compound, space group, theory, remark, result, experimental value
Pb3Bi(PO4)3, Cc, vdW-DF3-opt2, -, lattice constant a 10.421 Å; lattice constant b 14.703 Å; lattice constant c 9.016 Å; cell angle β 125.22 degrees, -
9R-BaO3Ru, -, HSE06+D3, -, lattice constant a 5.688 Å; lattice constant c 21.329 Å, "a = 5.755, c = 21.621 Å (diffraction)"
CsGdHgSe3, Cmcm, DFT (PBEsol), -, lattice constant a 4.251 Å; lattice constant b 15.845 Å; lattice constant c 10.986 Å, "a = 4.276, b = 15.877, c = 11.114 Å (153 K, diffraction, on the paper's own axes)"
A15 SiV3, -, r2SCAN+D3, -, lattice constant a 4.648 Å, "a = 4.726 Å (Cr3Si type, annealed)"
RbTbSe2, R-3m, AM05, -, lattice constant a 4.205 Å; lattice constant c 23.757 Å, "a = 4.22, c = 23.631 Å (153 K, X-ray diffraction)"
CdCsSe3Tb, Cmcm, DFT (r2SCAN), -, lattice constant a 4.285 Å; lattice constant b 16.128 Å; lattice constant c 11.176 Å, "a = 4.261, b = 15.832, c = 11.11 Å (153 K, diffraction, on the paper's own axes)"
Ge3La5, P6_3/mcm, LAK, -, lattice constant a 9.137 Å; lattice constant c 7.123 Å, "a = 8.96, c = 6.8 Å (hexagonal)"
Cl3Sc, R-3, DFT (r2SCAN), -, lattice constant a 6.412 Å; lattice constant c 18.324 Å, "a = 6.384, c = 17.78 Å (BiI3 type)"
Na2O2, P-62m, BEEF-vdW, -, lattice constant a 6.296 Å; lattice constant c 4.540 Å, "a = 6.208, c = 4.46 Å (diffraction)"
wolframite-type MgO4W, -, DFT (PBE), -, lattice constant a 4.737 Å; lattice constant b 5.757 Å; lattice constant c 4.974 Å; cell angle β 90.66 degrees, "a = 4.688 Å (single crystal, 293 K, single-crystal X-ray diffraction, on the paper's own axes)"
half-Heusler CoSbZr, F-43m, PBE+U, -, lattice constant a 6.091 Å, a = 6.068 Å (half-Heusler)
Cu2GeSe4Zn, I-4, DFT (r2SCAN), -, lattice constant a 5.599 Å; lattice constant c 11.109 Å, a = 5.61 Å (X-ray diffraction)
PbSe2Ta, P-6m2, BEEF-vdW, -, lattice constant a 3.497 Å; lattice constant c 9.569 Å, "a = 3.44, c = 9.35 Å (diffraction)"
Pb2Pd, I4/mcm, optB86b-vdW, -, lattice constant a 6.944 Å; lattice constant c 5.869 Å, "a = 6.849, c = 5.833 Å (CuAl2 type, X-ray diffraction)"
NaInSe2, R-3m, vdW-DF-cx, -, lattice constant a 3.989 Å; lattice constant c 20.994 Å, "a = 3.972, c = 20.89 Å (powder, X-ray diffraction)"
full-Heusler GeRu2V, -, SCAN, -, lattice constant a 5.963 Å, -
chalcopyrite AgFeSe2, I-42d, r2SCAN0, -, lattice constant a 5.972 Å; lattice constant c 11.000 Å, -
Ag11KO16V4, Pbca, RPBE, it relaxed far from the starting structure, lattice constant a 10.774 Å; lattice constant b 21.351 Å; lattice constant c 11.127 Å, -
half-Heusler DyNiSb, -, vdW-DF3-opt2, -, lattice constant a 6.299 Å, a = 6.308 Å (diffraction)
GdFeO3-type BaS3Zr, -, HSEsol, -, lattice constant a 7.056 Å; lattice constant b 9.911 Å; lattice constant c 6.944 Å, "a = 7.056, b = 9.962, c = 6.996 Å (distorted perovskite (GdFeO3 type), single crystal, 100 K, Pnma setting, single-crystal X-ray diffraction, on the paper's own axes)"
AsBrHg3S4, P6_3mc, vdW-DF2, -, lattice constant a 7.855 Å; lattice constant c 9.767 Å, "a = 7.43, c = 9.364 Å (hexagonal)"
MnO3Y, P6_3cm, PBE0, -, lattice constant a 6.124 Å; lattice constant c 11.385 Å, "a = 6.142, c = 11.401 Å (hexagonal ferroelectric, 293 K, powder neutron diffraction)"
C15 YIr2, Fd-3m, revTPSS, -, lattice constant a 7.502 Å, a = 7.5 Å (diffraction)
Cs2O4S, Pnma, optB88-vdW, -, lattice constant a 8.234 Å; lattice constant b 6.231 Å; lattice constant c 10.904 Å, "a = 6.26 Å (oP28, on the paper's own axes)"
scheelite F4LiLu, -, rev-vdW-DF2, -, lattice constant a 5.147 Å; lattice constant c 10.584 Å, "a = 5.132, c = 10.59 Å (scheelite type)"
Co2Si, Pnma, r2SCANh, -, lattice constant a 4.828 Å; lattice constant b 3.761 Å; lattice constant c 7.012 Å, "a = 4.918, b = 3.738, c = 7.109 Å (diffraction, on the paper's own axes)"
CaO11Ta4, P6_322, PBE0, -, lattice constant a 6.213 Å; lattice constant c 12.270 Å, "a = 6.213, c = 12.265 Å (diffraction)"
strontianite (CO3Sr), Pnma, DFT (r2SCAN), -, lattice constant a 5.997 Å; lattice constant b 5.114 Å; lattice constant c 8.422 Å, "a = 5.997, b = 5.09, c = 8.358 Å (diffraction, on the paper's own axes)"
vacancy-ordered double perovskite Br6Cs2Te, -, DFT (LDA), -, lattice constant a 10.568 Å, "a = 10.869 Å (powder, synchrotron X-ray diffraction)"
cubic Laves phase LaAl2, Fd-3m, HSE06+D3, -, lattice constant a 7.979 Å, a = 8.16 Å (C15 (Cu2Mg type))
pyrochlore O7Ti2Y2, -, vdW-DF3-opt2, -, lattice constant a 10.093 Å, "a = 10.097 Å (303 K, powder XRD)"
vacancy-ordered double perovskite Br6Rb2Sn, Fm-3m, r2SCAN+D3, -, lattice constant a 10.628 Å, "a = 10.6 Å (J1_1 (K2PtCl6 type), diffraction)"